Computed values

Formula & Space group & System & Theory & Remark & Phonon resistivity ρ$_{ph}$ perpendicular to c at T = 300 K [μΩ cm] & c-axis electron-phonon resistivity at 300 K [μΩ cm] & Total EPC strength λ & Electronic mean free path at T = 300 K [nm] & measured \\
\hline
AlMo$_{3}$Zr$_{2}$ & R-3m & in the unit cell of Zr$_{2}$V$_{3}$Al & r2SCAN meta-GGA & - & 15.24 & 29.41 & 0.440 & 5.561 & - \\
Au2Al & P-62m & - & DFT (PBEsol) & doubtful & 16.58 & 31.53 & 0.739 & 7.522 & Au2Al (phase not stated): resistivity 13.1 μΩ cm \\
RuTa$_{2}$ & P-3m1 & - & DFT (PBEsol) & - & 13.48 & 11.86 & 0.302 & 12.66 & - \\
Rh$_{3}$TiY$_{2}$ & P4/mmm & in the unit cell of Sc$_{2}$TiRh$_{3}$ & r2SCAN meta-GGA & - & 31.97 & 27.59 & 0.577 & 4.502 & - \\
Y3O & P6322 & - & DFT (PBEsol) & - & 126.9 & 43.69 & 0.638 & 1.921 & - \\
CuIr$_{3}$ & P4/mmm & - & r2SCAN meta-GGA & - & 6.006 & 6.589 & 0.247 & 11.26 & - \\
V$_{3}$TaGe$_{2}$C$_{2}$ & P3m1 & - & r2SCAN meta-GGA & - & 30.73 & 49.22 & 0.532 & 4.652 & - \\
Cu$_{2}$Zr$_{3}$Hf & P4mm & - & r2SCAN meta-GGA & - & 31.56 & 46.95 & 0.374 & 6.059 & - \\
MoWSi$_{4}$ & P4/nmm & - & r2SCAN meta-GGA & - & 15.66 & 10.98 & 0.087 & 42.07 & - \\
V3Al & P4/mmm & - & r2SCAN meta-GGA & - & 27.99 & 78.77 & 0.459 & 3.675 & - \\
LaRhIn5 & P4/mmm & - & r2SCAN meta-GGA & - & 12.37 & 18.81 & 0.263 & 13.63 & - \\
TaPt & P4/mmm & - & r2SCAN meta-GGA & - & 10.27 & 9.436 & 0.335 & 10.13 & - \\
IrRuLaB$_{2}$ & I-4m2 & in the unit cell of LaRuCoB$_{2}$ & r2SCAN meta-GGA & - & 21.88 & 29.99 & 0.456 & 7.198 & - \\
RhPdBaGe$_{2}$ & I-4m2 & - & r2SCAN meta-GGA & - & 40.39 & 94.14 & 0.535 & 3.825 & - \\
ZnInTi$_{2}$ & P4/mmm & - & r2SCAN meta-GGA & - & 37.57 & 78.16 & 0.478 & 3.062 & - \\
YScGe & P4/nmm & - & r2SCAN meta-GGA & - & 72.28 & 76.28 & 0.299 & 3.776 & - \\
HfTi$_{6}$SiC$_{4}$ & P-6m2 & in the unit cell of Ti$_{6}$AlSiC$_{4}$ & DFT (PBEsol) & - & 22.91 & 130.9 & 0.367 & 7.997 & - \\
Cu$_{2}$ZrLaSb$_{2}$ & P-3m1 & - & r2SCAN meta-GGA & - & 60.30 & 53.85 & 0.431 & 4.484 & - \\
niobium indium carbide & R3m & - & r2SCAN meta-GGA & - & 17.47 & 66.82 & 0.393 & 7.046 & - \\
CuAgPtHf & I-4m2 & - & r2SCAN meta-GGA & - & 24.82 & 65.68 & 0.288 & 8.360 & - \\
Hf$_{2}$Ge & I4/mcm & - & r2SCAN meta-GGA & - & 35.41 & 13.43 & 0.290 & 9.464 & resistivity 40 μΩ cm (polycrystal, 293 K, four-probe) \\
Ta2Nb3CN4 & P3m1 & on the lattice of Ta2W3CN4 & r2SCAN meta-GGA & - & 14.45 & 97.73 & 0.211 & 10.95 & - \\
NiNbGe & P6$_{3}$mc & in the unit cell of ZrNiGe & r2SCAN meta-GGA & - & 207.9 & 57.38 & 0.513 & 3.250 & - \\
W$_{5}$Ti & P-3m1 & - & r2SCAN meta-GGA & - & 5.465 & 6.307 & 0.191 & 19.12 & - \\